When ScTiPbN [P-3m1] (P-3m1 order with 0% unlike pairs) is calculated with DFT-HSE06, the computed bandgap energy is 0.00 eV. When ordered AlP0.5As0.5 [R-3m] is calculated with WC, the computed bandgap energy is 0.32 eV. We ran rev-vdW-DF2 on HfZrSn2Se2Te6 [Pm] (on the lattice of HfZrTi2Se2Te6) and found that its computed bandgap energy is 0.00 eV. We ran DFT (LDA) on C14H24Si2 [C2/m] and found that its computed bandgap energy is 4.58 eV. We ran DFT-HSE06 on wurtzite zinc polonide and found that its computed bandgap energy is 0.43 eV. We ran DFT-r2SCAN on PbCd4Se5 [Imm2] (-1.5% uniaxial strain along [001]) and found that its computed bandgap energy is 1.58 eV. We ran DFT-HSE06 on SrLa2Te2F4 [I4/mmm] (+2% uniaxial strain along [001], other dimensions held) and found that its computed bandgap energy is 1.42 eV. When Ca2Ga2O5 [Ima2] is calculated with HSEsol, the computed bandgap energy is 3.85 eV. In the lab, unstrained ZnS (zincblende, F-43m) shows a band gap of 3.54 eV (300 K, direct). When zinc sulfide [P63mc] (+1.2% uniaxial strain along [11-20]) is calculated with DFT-HSE06, the computed bandgap energy is 3.35 eV. When K2MgCoH6 [P-3m1] (at 5 GPa) is calculated with DFT (LDA), the computed bandgap energy is 0.00 eV. We ran DFT-r2SCAN on Mg2Ni3Si Laves phase (-3% uniaxial strain along [0001]) and found that its computed bandgap energy is 0.00 eV. We ran HSE06+D3(BJ) on Zr2SnSe6 [P-31m] and found that its computed bandgap energy is 0.46 eV. When C4H16Cl4FeN2 [P21/c] (at 1.5 GPa) is calculated with HSE06+D3(BJ), the computed bandgap energy is 3.64 eV. We ran DFT (LDA) on C12H8N2S4 [P-1] and found that its computed bandgap energy is 0.90 eV. We ran r²SCAN+SOC on W3Pd2 [I4/mmm] (+3% biaxial strain in the (110) plane, other dimensions held) and found that its computed bandgap energy is 0.00 eV. When chalcopyrite magnesium germanium arsenide is calculated with AK13, the computed bandgap energy is 1.73 eV. We ran DFT-HSE06 on MgPb3S3Se [Pmmm] and found that its computed bandgap energy is 0.37 eV. Measurements on TiTe2 (P-3m1) find a band gap of 0 eV (metallic, no gap). We ran HSE06+D3(BJ) on titanium ditelluride [Pa-3] (remark: doubtful) and found that its computed bandgap energy is 0.28 eV. When Y6ScInN8 [P2/m] is calculated with evGW0@r²SCAN, the computed bandgap energy is 1.09 eV. We ran DFT-r2SCAN on Sc4Co2Cu [R-3m] and found that its computed bandgap energy is 0.00 eV. We ran HSE12 on Co8BC3 [C2/m] (spins alternating (010) planes) and found that its computed bandgap energy is 0.00 eV. We ran evGW0@r²SCAN on Ge3Cl8 [F-43c] (at 6 GPa) and found that its computed bandgap energy is 6.66 eV. When carbon diselenide [P42/mnm] (at 3 GPa) is calculated with HISS, the computed bandgap energy is 2.36 eV. We ran DFT-r2SCAN on TiReCo4 [F-43m] and found that its computed bandgap energy is 0.00 eV. When YTi2N3 [I4/mmm] is calculated with TM, the computed bandgap energy is 0.00 eV. When NbCrW4CN5 [Pm] is calculated with DFT-PBEsol, the computed bandgap energy is 0.00 eV. When C6H6N2O5 [P21/c] (at 1 GPa) is calculated with DD-r²SCANH, the computed bandgap energy is 6.16 eV. When MnCu5Al [P4/mmm] (on the lattice of MnAu5Al) is calculated with HSE12, the computed bandgap energy is 0.00 eV. We ran HSE06+D3 on TiSn2S3Se3 [R3] (-2% uniaxial strain along [11-20]) and found that its computed bandgap energy is 0.59 eV. Experimentally, unstrained SiP2 (phase not stated) has a band gap of 2.0 eV. We ran DFT-HSE06 on silicon diphosphide [Pa-3] (on the lattice of GeP2) and found that its computed bandgap energy is 0.00 eV. When In3O [R-3c] is calculated with DFT-PBEsol, the computed bandgap energy is 0.00 eV. When unstrained SiO2 (amorphous, fused silica) is measured, the band gap is 9.0 eV (298 K). We ran DFT-HSE06 on moganite (silica) (+0.8% biaxial strain in the (010) plane) and found that its computed bandgap energy is 7.72 eV.